{"formula": "W₃Mo", "sg": "No. 221", "xc": "GGA-PBEsol", "energy of formation [eV per atom]": 0.48}
{"formula": "zinc-blende BeS", "sg": "F-43m", "case": "+0.5% uniaxial strain along [110]", "xc": "rSCAN", "volume [Å³ per atom]": 14.5}
{"formula": "rocksalt sodium fluoride", "case": "-0.5% isotropic strain within the (001) plane", "xc": "GGA-PBEsol", "energy relative to the unstrained cell [meV/atom]": 0.264, "mean in-plane stress, positive in tension [GPa]": -0.600}
{"formula": "MoPdSi2", "sg": "P4/mmm", "xc": "DFT-LDA", "density of states within about 0.2 eV of the Fermi level [states/eV per atom]": 0.552, "mean Fermi velocity [10⁵ m/s]": 3.936}
{"formula": "MgAgAs-type hafnium nickel tin", "case": "(001)-plane biaxial strain: +3.6%, cell clamped out of plane", "xc": "HSE", "theoretical band gap [eV]": 0.27, "experimental value": "HfNiSn (half-Heusler, F-43m): band gap = 0.22 eV (approximate, undoped)"}
{"formula": "cubic barium stannate", "case": "pressurized to 10 GPa", "xc": "GGA-PBE", "mean electron mass [electron masses]": 0.18, "experimental value": "BaSnO3 (Pm-3m): electron mass = 0.4 m_e (film, 298 K, La-doped, epitaxial on (001) SrTiO3, from thermopower vs carrier density)"}
{"formula": "antiperovskite MgCNi₃", "xc": "GGA-PBE", "density of states within about 0.2 eV of the Fermi level [states/eV per atom]": 0.881}
{"formula": "antifluorite lithium telluride", "case": "ε_[111] = +2.4%, uniaxial", "xc": "HSE", "theoretical smallest direct gap [eV]": 3.847}
{"formula": "B3 beryllium selenide", "case": "ε_[110] = -1.2%, uniaxial", "xc": "GGA-PBEsol", "bulk modulus [GPa]": 82, "experimental value": "unstrained BeSe (zincblende, F-43m): bulk modulus = 92 GPa"}
{"formula": "OsO2", "sg": "P42/mnm", "case": "+3% biaxial strain in the (001) plane, other dimensions held", "xc": "GGA-PBEsol", "remark": "without LO-TO splitting", "top optical phonon [cm⁻¹]": 631, "experimental value": "unstrained OsO2 (rutile, P42/mnm): highest zone-centre phonon = 727 cm⁻¹ (B2g, highest of Raman-active modes only, Raman scattering)"}
{"formula": "B2 ScRh", "sg": "Pm-3m", "xc": "GGA-PBEsol", "volume [Å³ per atom]": 16.2, "experimental value": "volume = 16.45 Å³/atom (diffraction)"}
{"formula": "YAg₂Sn", "sg": "No. 225", "xc": "DFT-LDA", "density of states within about 0.2 eV of the Fermi level [states/eV per atom]": 0.322, "mean Fermi velocity [10⁵ m/s]": 8.382, "shear modulus (Hill average) [GPa]": 20.54, "Young's modulus (Hill average) [GPa]": 57.55, "elastic constant C11 [GPa]": 104.5, "elastic constant C12 [GPa]": 92.73}
{"formula": "CaBe₂As₂", "sg": "No. 164", "xc": "PET-MAD-S 1.6 (machine-learned potential)", "volume [Å³ per atom]": 17.7}
{"formula": "KF", "sg": "Fm-3m", "case": "+2% biaxial strain in the (001) plane", "xc": "rSCAN", "theoretical band gap [eV]": 6.69, "experimental value": "unstrained KF (rocksalt, Fm-3m): band gap = 10.7 eV"}
{"formula": "cubic boron arsenide", "case": "ε_[111] = +1.2%, uniaxial", "xc": "GGA-PBEsol", "remark": "without LO-TO splitting", "top optical phonon [cm⁻¹]": 689, "experimental value": "unstrained BAs (zinc blende, F-43m): highest zone-centre phonon = 698 cm⁻¹ (single crystal, 294 K, Raman spectroscopy)"}
{"formula": "Si2CSn", "sg": "Fmm2", "xc": "PET-OMat-S (machine-learned potential)", "energy of formation [eV per atom]": 0.39}